Sr2NiPt4Si3 in P-4m2 | r²SCAN | rigidity modulus 35.9 GPa | elastic modulus (E) 98.6 GPa | ν 0.37 | ρ 10 g/cm³ | K 129 GPa | universal elastic anisotropy (A_U) 1.3
PtBi2Te in Pnma | r2SCAN+rVV10 | L* 83 | CIELAB a* 1 | b* coordinate in CIELAB colour space 3 | chroma (C*_ab) 3
Rh5AuGa4 in P4/mmm | r²SCAN | reflectivity at 450 nm 49 % | reflectivity at 550 nm 52 % | reflectivity at 633 nm 50 % | reflectivity at 650 nm 50 %
Y8RuZn2 in C2/m | r²SCAN | mean combined spin moment of each Ru atom and the polarization it induces 0.03 Bohr magnetons
RuRh3In4 in P4/mmm | r²SCAN | density of states at the Fermi level 0.27 per eV per atom
La10NiSi5 in Fmm2 | r²SCAN | ρ 5.85 g/cm³
CsCO2N5 in C2/c | r²SCAN | mean atomic volume 16 Å3/atom; vs experiment: volume = 15.26 Å³/atom (100 K, diffraction)
LaTc2Si2B in P4/mmm | r²SCAN | L* 74 | CIELAB a* 2 | b* coordinate in CIELAB colour space 10 | chroma (C*_ab) 10
C10H10FNO3S in P-1 | r2SCAN+rVV10 | electric field gradient (EFG) V_zz at nitrogen nuclei -6.66 ×10²¹ V/m² | asymmetry parameter of the electric field gradient at N 0.38 | absolute value of the nuclear quadrupole coupling constant of nitrogen 3.29 MHz | highest zero-field quadrupole resonance frequency of the N nuclei 2.79 MHz | electric field gradient (EFG) V_zz at sulfur nuclei -19.9 ×10²¹ V/m² | asymmetry parameter of the electric field gradient at S 0.39
MgAlCrS4 in Imma | HSE06 | calculated minimum direct band gap 3.02 eV
CsBaAs3 in C2/m | r2SCAN+rVV10 | absolute value of the nuclear quadrupole coupling constant of barium 35.1 MHz | highest zero-field quadrupole resonance frequency of the Ba nuclei 17.8 MHz
K3AuTe in Cmcm | r2SCAN+rVV10 | nearest-neighbour bond length d(K–Au) 3.32 Å | nearest-neighbour bond length d(K–Te) 3.45 Å
VNi6Ir2 in C2/m | r²SCAN | V-projected spin moment magnitude from a calculation with spin-orbit coupling 0.34 Bohr magnetons | Ni-projected spin moment magnitude from a calculation with spin-orbit coupling 0.62 Bohr magnetons | Ir-projected spin moment magnitude from a calculation with spin-orbit coupling 0.29 Bohr magnetons | net spin magnetic moment including spin–orbit interaction 3.61 μB per formula unit
Cs2Gd2TeS3 in P3m1 | r2SCAN+rVV10 | nearest-neighbour bond length d(Gd–S) 2.80 Å | nearest-neighbour bond length d(Gd–Te) 3.07 Å | nearest-neighbour bond length d(Cs–S) 3.48 Å
BaZn6Ge2 in P4/mmm | r²SCAN (remark: metallic, and in good metals electrons carry most of the heat) | Pugh ratio (K/G) 1.78 | longitudinal sound velocity 4.00 km s⁻¹ | S-wave velocity V_S 2.27 km s⁻¹ | average sound velocity 2.52 km s⁻¹ | T_Debye 284 K | minimum lattice thermal conductivity κ_min 0.68 W/(m·K)
Ba2Ga5Sn3 in P-4m2 | r²SCAN | reflectivity at 450 nm 62 % | reflectivity at 550 nm 63 % | reflectivity at 633 nm 62 % | reflectivity at 650 nm 61 %
Y4TeSeS2 in P2/m | r²SCAN | rigidity modulus 42.4 GPa | elastic modulus (E) 109 GPa | ν 0.28 | ρ 5.45 g/cm³ | K 82.5 GPa | universal elastic anisotropy (A_U) 1.9
Tl5AsBr8 in F-43m | r2SCAN+rVV10 | electric field gradient (EFG) V_zz at arsenic nuclei 0.00 ×10²¹ V/m²
La2CuTiS5 in Cmc21 | r²SCAN | molecular-field ordering temperature 117 K | θ_CW -124 K
Sr2SnI6 in C2/m | r2SCAN+rVV10 shifted to the HSE06 gap | long-wavelength limit of the optical refractive index n_∞ 2.11 | electronic part of the relative permittivity (ε_el) 4.46 | refractive index at a wavelength of 589 nm 2.23 | long-wavelength birefringence 0.051 | 589 nm birefringence 0.065 | Abbe value 12
Ba3IrCl2 in C2/m | r2SCAN+rVV10 | nearest-neighbour bond length d(Ba–Ir) 3.02 Å | nearest-neighbour bond length d(Ba–Cl) 3.20 Å
C17H15CuNO4 in P-1 | r2SCAN+rVV10 | avg. Bader charge (N) -1.32 e | avg. Bader charge (H) 0.06 e | avg. Bader charge (Cu) 1.19 e | avg. Bader charge (C) 0.24 e | avg. Bader charge (O) -1.22 e
Y2RhSb in Amm2 | r²SCAN | reflectivity at 450 nm 51 % | reflectivity at 550 nm 48 % | reflectivity at 633 nm 45 % | reflectivity at 650 nm 46 %
Ca5Ga2Sn in I4/mcm | r²SCAN | volume scaling exponent of the magnetic moment 0.36 | K 33.6 GPa